Simulation summary

1. L21 Co2FeAl: WC density of states within about 0.4 eV of the Fermi energy 0.413 states/eV per atom, spin polarisation in the vicinity of the Fermi level 4.48 %, largest single-site spin moment (m_max) 2.693 μB [lab value: CoFe0.5Al0.5 (Pm-3m): ordered moment 2.68 μB (film, 10 nm, for Fe, 300 K, XMCD sum rules)]
2. graphite (C) (space group No. 194), Cl_C defect (site 2 of 2), 1.56% Cl-doped: r2SCAN meta-GGA calculated occupied-unoccupied gap 0.000 eV
3. Ti2TaNbC4 (space group P4mm), (110) surface, 6.6 Å film: DFT (PBEsol) WF 3.83 eV
4. Ga2AlAsSe3 (space group No. 8), Sn_Al defect, substituted fraction x = 1/6: r²SCAN+D3(BJ)-ATM calculated max. energy gap near E_F 0.715 eV, calculated occupied-unoccupied gap 0.000 eV
5. Pt3AgCu8 (space group C2/m): EAM (force field) volume per atom 12.4 Å^3/atom
6. KLi2As (space group No. 166): DFT (PBEsol) (remark: without LO-TO splitting) highest-frequency Γ mode without LO–TO splitting 431 cm-1
7. Mg2LaTaN4 (space group No. 31), P_N defect (site 1 of 3), substituted fraction x = 1/16: LAK calculated max. energy gap near E_F 3.062 eV, calculated occupied-unoccupied gap 3.062 eV
8. HfRhAs (space group No. 189): HSE06 hybrid DFT (remark: doubtful: it includes the strain energy of another functional's geometry) enthalpy of formation -1.16 eV atom⁻¹
9. TaNb4Se2S2 (space group No. 12): HSE06 hybrid DFT density of states within about 0.2 eV of the Fermi energy 0.368 states/eV per atom
10. Sr2Sn3O8 (space group No. 12), (1 1 0) slab, 16.7 Å thin film: HSE06 hybrid DFT calculated lowest direct band-gap energy E_dir 3.676 eV
11. Cu2GeSe3 (space group No. 8): r2SCAN meta-GGA lattice constant a 6.824 angstrom, lattice parameter b 11.72 angstrom, cell length c 3.987 angstrom, D_calc 5.599 g/cm3, nearest-neighbor distance averaged over all atoms 2.386 angstrom, average distance from Ge to its 4 nearest neighbors 2.440 angstrom [lab value: Cu2GeSe3 (Imm2): density 5.65 g/cm³]
12. KCuSi2 (space group No. 123): HSE06 hybrid DFT effective mass of electrons 0.49 m_0